First-principles data

| Crystal | Symmetry | Case | measured | Theory | Remark | Result |
|---|---|---|---|---|---|---|
| rhombohedral InAl$_{3}$As$_{2}$Sb$_{2}$ | R3m, rhombohedral | - | - | GGA-PBEsol | - | formation energy per atom -0.20 eV per atom |
| Sc2InN3 | I4/mmm | +2.25% biaxial strain in the (001) plane, other dimensions held | - | B3LYP | - | theoretical bandgap energy 2.11 eV |
| diamond (C) | - | -1% uniaxial strain along [110] | unstrained C (diamond, Fd-3m): highest zone-centre phonon = 1333 cm⁻¹ (single crystal, confocal micro-Raman) | GGA-PBEsol | without LO-TO splitting | top zone-centre optical mode 1335 cm⁻¹ |
| Mg3CdO4 | Pmmm | - | - | DFT-LDA | - | theoretical bandgap energy 1.92 eV |
| 1T-PtSe$_{2}$ | - | +1% uniaxial strain along [11-20] | - | vdW-DF2 | - | lowest optical phonon frequency at Γ (imaginary shown as negative) 136.5 cm⁻¹ |
| In3Al2PSb4 | R3m | - | - | GGA-PBEsol | - | formation energy per atom -0.11 eV per atom |
| NaLiBe2Sb2 | P-3m1 | +2.4% uniaxial strain along [11-20] | - | HSE | - | theoretical bandgap energy 1.33 eV |
| tetragonal Ag$_{4}$O$_{3}$ | I4$_{1}$/amd, tetragonal | - | - | MACE-MPA-0 (machine-learned potential) | - | volume per atom 16.9 Å^3/atom |
| monoclinic CaGeBr$_{4}$ | C2/m, monoclinic | - | - | r2SCAN+rVV10 | - | hole effective mass (harmonic mean over directions) 1.018 m0 |
| monoclinic lutetium niobium sulfide LuNbS₄ | P2/c, #13 | - | - | vdW-DF2 | - | hole effective mass (harmonic mean over directions) 0.451 m0 |
| orthorhombic TaNb$_{2}$ | Cmmm, orthorhombic | - | - | PET-MAD-S 1.6 (machine-learned potential) | - | bulk modulus K 116 GPa |
| rhombohedral In$_{5}$Al$_{2}$P$_{4}$As$_{3}$ | R3m, rhombohedral | - | - | GGA-PBEsol | - | formation energy per atom -0.27 eV per atom |
| trigonal B$_{3}$PAsSb | P3m1, trigonal | - | - | GGA-PBEsol | - | electron effective mass 0.31 m0 |
| Ag3HF2 | P-3m1 | on the lattice of Na3HF2 | - | DFT-LDA | - | DOS within ~0.2 eV of E$_{F}$ 0.109 states/eV per atom |
| Cu3Ni | I4/mmm | - | - | PET-OMat-S (machine-learned potential) | - | formation energy per atom 0.01 eV per atom |
| Na4Ag2BrCl5 | Cmmm | - | - | r²SCAN | - | mean Br–neighbor distance (6 nearest neighbors) 2.844 Å |
| monoclinic PNO | Cc, monoclinic | - | - | SCAN+rVV10 | - | theoretical minimum direct band gap 6.297 eV |
| tetragonal Y$_{6}$Pd$_{2}$Li$_{3}$Ag | I4mm, tetragonal | - | - | GGA-PBEsol | - | volume per atom 22.9 Å^3/atom |
| monoclinic HgZn$_{3}$S$_{2}$Se$_{2}$ | Pm, monoclinic | +3% uniaxial strain along [100], other dimensions held | - | GGA-PBEsol | - | lowest optical phonon frequency at Γ (imaginary shown as negative) 34.18 cm⁻¹ |
| monoclinic PbCd$_{3}$Se$_{2}$S$_{2}$ | C2, monoclinic | +4.5% shear strain between [001] and [010] | - | r²SCAN | without LO-TO splitting | top zone-centre optical mode 286 cm⁻¹ |
| MgCdZn2S4 | R3m | -3.6% uniaxial strain along [11-20] | - | SevenNet-l3i5 (machine-learned potential) | - | volume per atom 22.1 Å^3/atom |
| orthorhombic BeCdPo$_{2}$ | Pmn2$_{1}$, orthorhombic | - | - | GGA-PBEsol | - | lowest optical phonon frequency at Γ (imaginary shown as negative) 21.32 cm⁻¹ |
| Sn2S3Se | Imm2 | - | - | PET-OMAD-S (machine-learned potential) | - | formation energy per atom -0.41 eV per atom |
| cubic SrLaAgAl | F$\bar{4}$3m, cubic | - | - | vdW-DF-cx | - | volume per atom 28.0 Å^3/atom |
| monoclinic NaGaAs | C2/m, monoclinic | - | - | r²SCAN | without LO-TO splitting | top zone-centre optical mode 263 cm⁻¹ |
| trigonal Cd$_{2}$Mg$_{2}$SSe$_{3}$ | P3m1, trigonal | - | - | PET-OMAD-S (machine-learned potential) | without LO-TO splitting | top zone-centre optical mode 343 cm⁻¹ |
| HfZr3Ru4Sb4 | P-43m | - | - | r²SCAN | - | DOS within ~0.4 eV of E$_{F}$ 1.047 states/eV per atom; largest normal-mode wavenumber at the simulation cell's Brillouin-zone center 206.1 cm⁻¹; mixing enthalpy with respect to F$\bar{4}$3m HfRuSb and F$\bar{4}$3m ZrRuSb -0.211 meV per atom |
| tetragonal La$_{5}$LiS$_{8}$ | I$\bar{4}$, tetragonal | - | - | vdW-DF-cx | - | theoretical minimum direct band gap 1.915 eV |
| zinc-blende AlAs | F-43m | +0.75% biaxial strain in the (110) plane | unstrained AlAs (F-43m): density = 3.79 g/cm³ (298 K) | r²SCAN | - | crystallographic density D$_{x}$ 3.658 g/cm^3; mean nearest-neighbour (NN) spacing 2.463 Å; minimum first-shell coordination distance d$_{min}$ of Al 2.463 Å; maximum distance from Al to its first-shell neighbors 2.472 Å; out-of-plane strain ε$_{⊥}$ for the (110) orientation -0.418 % |
| monoclinic InAlB$_{2}$N$_{4}$ | Pm, monoclinic | - | - | vdW-DF-cx | doubtful: it includes the strain energy of another functional's geometry | formation energy per atom -0.86 eV per atom |
| orthorhombic Be$_{2}$Cd$_{2}$SeTe$_{3}$ | Amm2, orthorhombic | - | - | PET-MAD-S 1.6 (machine-learned potential) | - | volume per atom 26.9 Å^3/atom |
| orthorhombic Hf$_{3}$Rh$_{6}$Zn$_{2}$Ga | Immm, orthorhombic | at 15 GPa | - | r2SCAN+rVV10 | - | DOS within ~0.4 eV of E$_{F}$ 0.387 states/eV per atom |